First-principles data

SmMg2Cu9 [P63/mmc]
functional: r2SCAN
resistivity times mean free path along worst axis: 21.6 ×10⁻¹⁶ Ω m²

LiAc3Cr2O9 [C2]
functional: r2SCAN+U shifted to the HSE06 gap
refractive index at 589 nm (at 42° from c): 2.31
refractive index at 589 nm (along b): 2.31
refractive index at 589 nm (at 43° from a): 2.57

TiVMo2 [P4/mmm]
functional: r2SCAN
width of hyperbolic range: 0.00 eV
mean interband ε2 from 800 to 2500 nm: 37

YIn2PuSe4 [P2/m]
functional: r2SCAN+rVV10
electron density of states mass: 19 m_e
effective density of conduction states at 300 K: 2.1e+21 per cm³
distance to the next conduction band of its spin: 0.00 eV
hole mass: 0.43 m_e
hole density of states mass: 0.46 m_e
effective density of valence states at 300 K: 7.9e+18 per cm³

C14H12BrNO [P21]
functional: HSE06
calculated band gap: 3.77 eV

LaSc5In6 [Immm]
functional: r2SCAN
resistivity times mean free path along worst axis: 29.0 ×10⁻¹⁶ Ω m²

PtIn8O8 [Fm-3m]
functional: r2SCAN
distance to the next valence band: 0.00 eV

Ag3BiF6 [P21/c]
functional: r2SCAN
formation energy: -1.69 eV/atom

CeAgTeS [R-3m]
functional: r2SCAN+rVV10
magnetisation: 0.11 T

titanium tetrafluoride [P21/c]
functional: r2SCAN+rVV10
electron mass within layers: 3.3 m_e
electron density of states mass: 8.6 m_e
effective density of conduction states at 300 K: 6.3e+20 per cm³
distance to the next conduction band: 0.01 eV
hole mass: 12 m_e
hole mass within layers: 11 m_e

NbNiRh [Amm2]
functional: r2SCAN
mean Bader charge (Nb): 1.27 e
mean Bader charge (Ni): -0.40 e
mean Bader charge (Rh): -0.86 e

La2Ga2Ge [C2/m]
functional: r2SCAN
mean Bader charge (La): 1.34 e
mean Bader charge (Ga): -0.78 e
mean Bader charge (Ge): -1.13 e

Ti2FeNi [Fm-3m]
functional: r2SCAN
formation energy: -0.27 eV/atom
measured: Ti2FeNi (alloy, Pm-3m): formation enthalpy = -136.8 kJ/mol, or -0.3545 eV/atom (300 K, solution calorimetry in liquid Al)

Pd3Cd2In2 [R-3m]
functional: r2SCAN
electrons per atom (filled shells, In 5p): 2.3
band centre from the Fermi level (filled shells, In 5p): -3.36 eV

Nb4SnC2Se [P-6m2]
functional: r2SCAN
resistivity times mean free path along worst axis: 31.6 ×10⁻¹⁶ Ω m²

AgTeSe3 [C2/m]
functional: r2SCAN+rVV10
states at the Fermi level per eV per atom of its element (Ag 4d): 0.029
states at the Fermi level per eV per atom of its element (Te 5s): 0.001
states at the Fermi level per eV per atom of its element (Te 5p): 0.036
states at the Fermi level per eV per atom of its element (Se 4p): 0.079